DFT results

RuCuAl2 (space group P4mm) was studied in PBEsol, where its DOS near EF (about ±0.4 eV) equals 0.326 states/eV per atom.
Within r2SCAN, NbMoTiVO8 (space group Cm, monoclinic) is found to have a DOS near EF (about ±0.4 eV) of 0.306 states/eV per atom, a spin polarization near EF of 73.90 % and a largest local spin magnetic moment μ_spin of 1.169 μ_B.
NbTiSi4 (space group C2/m, monoclinic) was studied in LDA, where its DOS near EF (about ±0.4 eV) equals 0.392 states/eV per atom.
Within GFN1-xTB (tight binding), Chevrel-phase Mo6SnS8 (-0.8% biaxial strain in the (10-10) plane) is found to have a DOS near EF (about ±0.4 eV) of 0.600 states/eV per atom, a strain energy of 1.242 meV atom⁻¹ and a mean in-plane stress (negative in compression) of -1.384 GPa.
AuAg9InSn (space group Pm, monoclinic) was studied in vdW-DF-cx, where its DOS near EF (about ±0.4 eV) equals 0.290 states/eV per atom.
Within PBE, Ru8SiGe3 (space group P-6m2, hexagonal) (remark: doubtful: the average over energy may be far from the value at the Fermi level itself, and can even change the other way) is found to have a DOS near EF (about ±0.4 eV) of 1.212 states/eV per atom.
HfNbV2Se8 (space group P2/m, monoclinic) was studied in LDA (remark: doubtful: the cells may differ in a second way, such as a distortion that only some of them made, so their differences needn't come from the stated change), where its DOS near EF (about ±0.4 eV) equals 0.628 states/eV per atom, its spin polarization near EF equals 23.42 % and its largest local spin magnetic moment μ_spin equals 0.832 μ_B.
Within revPBE, Pt3Fe (space group P4/mmm, tetragonal) (+3.6% biaxial strain in the (001) plane) is found to have a DOS near EF (about ±0.4 eV) of 0.942 states/eV per atom and a largest local spin magnetic moment μ_spin of 3.299 μ_B. In the lab, unstrained Pt3Fe (Pm-3m) shows an ordered moment of 3.3 μB (for Fe).
IrRh2Al3 (space group C2/m) (-1.2% biaxial strain in the (001) plane) was studied in LDA (remark: doubtful: the average over energy may be far from the value at the Fermi level itself, and can even change the other way), where its DOS near EF (about ±0.4 eV) equals 0.278 states/eV per atom.
Within PBE, Si7C4Ge3 (space group R3m, rhombohedral) is found to have a DOS near EF (about ±0.4 eV) of 0.230 states/eV per atom.
Within PBEsol, CrTi4NbN6 (space group P-3m1, trigonal) is found to have a DOS near EF (about ±0.4 eV) of 0.436 states/eV per atom, a spin polarization near EF of 3.74 % and a largest local spin magnetic moment μ_spin of 2.029 μ_B.
Within PBEsol, VSi5C6 (space group P-4m2, tetragonal) (+0.75% uniaxial strain along [001]) is found to have a DOS near EF (about ±0.4 eV) of 0.206 states/eV per atom, a strain energy of 0.444 meV atom⁻¹ and a uniaxial normal stress (compression negative) of 2.098 GPa.
Au9HgSn2 (space group C2, monoclinic) (+2% biaxial strain in the (001) plane) was studied in r2SCAN, where its DOS near EF (about ±0.4 eV) equals 0.281 states/eV per atom and its mean in-plane stress (negative in compression) equals 1.215 GPa.
W3NbSi8 (space group P2/m, monoclinic) was studied in LDA, where its DOS near EF (about ±0.4 eV) equals 0.228 states/eV per atom.
TiZr2Al (space group R-3m, rhombohedral) was studied in PBE, where its DOS near EF (about ±0.4 eV) equals 1.004 states/eV per atom and its largest local spin magnetic moment μ_spin equals 1.218 μ_B.
Within LDA, ZrSiCSn (space group P3m1) (on the lattice of PbSiCSn) is found to have a DOS near EF (about ±0.4 eV) of 0.569 states/eV per atom.
Within r²SCAN+rVV10, L10 FePd (space group P4/mmm) (spins alternating (001) planes) is found to have a DOS near EF (about ±0.4 eV) of 0.778 states/eV per atom and a largest local spin magnetic moment μ_spin of 3.244 μ_B. In experiments on FePd (P4/mmm), the ordered moment is 3.01 μB (for Fe, extrapolated from room temperature to 0 K, by neutron diffraction).
Within r2SCAN, NbMo5N6 (space group C2/m, monoclinic) (+3% uniaxial strain along [001]) is found to have a DOS near EF (about ±0.4 eV) of 0.434 states/eV per atom, a strain energy of 16.29 meV atom⁻¹ and a uniaxial normal stress (compression negative) of 16.81 GPa.
AuAg8In2Sb (space group Amm2, orthorhombic) was studied in PBE, where its DOS near EF (about ±0.4 eV) equals 0.313 states/eV per atom.
W2Ta2Se7Te (space group P3m1, trigonal) was studied in r²SCAN+rVV10, where its DOS near EF (about ±0.4 eV) equals 0.370 states/eV per atom.
Within PBEsol, Hf2ZrNbO8 (space group Pmm2, orthorhombic) (+1.6% biaxial strain in the (001) plane) (remark: doubtful) is found to have a DOS near EF (about ±0.4 eV) of 0.301 states/eV per atom.
Within LDA, dicalcium ruthenate (space group Cmce, orthorhombic) is found to have a DOS near EF (about ±0.4 eV) of 0.460 states/eV per atom, a spin polarization near EF of -6.03 % and a largest local spin magnetic moment μ_spin of 0.587 μ_B. In the lab, Ca2RuO4 (S-Pbca (insulating)) shows an ordered moment of 1.3 μB (for Ru, neutron powder diffraction).
Within PBE, karelianite (vanadium sesquioxide) (spins ferromagnetic) is found to have a DOS near EF (about ±0.4 eV) of 0.537 states/eV per atom, a spin polarization near EF of 41.88 % and a largest local spin magnetic moment μ_spin of 1.063 μ_B. Measurements on V2O3 (R-3c) find an ordered moment of 1.2 μB (for V).
Within r2SCAN, NiGe2 (space group Cmce) is found to have a DOS near EF (about ±0.4 eV) of 0.353 states/eV per atom.
Within r2SCAN, Ga6N5P (space group P3m1, trigonal) is found to have a DOS near EF (about ±0.4 eV) of 0.035 states/eV per atom.
Ca2V2O5 (space group Pbam, orthorhombic) (-2.4% uniaxial strain along [100]) was studied in PBE (remark: not the ground state), where its DOS near EF (about ±0.4 eV) equals 0.515 states/eV per atom, its spin polarization near EF equals 56.89 %, its largest local spin magnetic moment μ_spin equals 1.519 μ_B, its strain energy equals 2.755 meV atom⁻¹ and its uniaxial normal stress (compression negative) equals -2.897 GPa.
Within PBEsol, Ba2Fe4P3Br3 (space group Amm2, orthorhombic) (+3% uniaxial strain along [100], other dimensions held) is found to have a DOS near EF (about ±0.4 eV) of 0.658 states/eV per atom, a spin polarization near EF of -32.72 %, a largest local spin magnetic moment μ_spin of 2.506 μ_B and a uniaxial normal stress (compression negative) of 2.453 GPa.
Within LDA, Zr4Cr2C3N3 (space group P4mm, tetragonal) (spins ferromagnetic) (remark: doubtful: the run may have ended in a false, metastable or unconverged electronic or spin state) is found to have a DOS near EF (about ±0.4 eV) of 0.745 states/eV per atom and a largest local spin magnetic moment μ_spin of 0.000 μ_B.
Within AM05, MnFe2Pt3Ni6 (space group Pmm2, orthorhombic) (+3.6% biaxial strain in the (100) plane, other dimensions held) is found to have a DOS near EF (about ±0.4 eV) of 0.877 states/eV per atom, a spin polarization near EF of -39.25 % and a largest local spin magnetic moment μ_spin of 3.538 μ_B.
Within PBEsol, one-dimensional long-period superstructure PdCu3 (space group P4/mmm, tetragonal) (+3.6% shear strain between [001] and [100]) is found to have a DOS near EF (about ±0.4 eV) of 0.303 states/eV per atom, a strain energy of 4.760 meV atom⁻¹ and a shearing stress of 3.447 GPa.
AgIn (space group Imma, orthorhombic) was studied in r2SCAN, where its DOS near EF (about ±0.4 eV) equals 0.303 states/eV per atom.
Within PBEsol, FeRu (space group Pm-3m, cubic) (+1% biaxial strain in the (001) plane) is found to have a DOS near EF (about ±0.4 eV) of 0.950 states/eV per atom, a largest local spin magnetic moment μ_spin of 2.437 μ_B, a strain energy of -0.162 meV atom⁻¹ and a mean in-plane stress (negative in compression) of 0.201 GPa.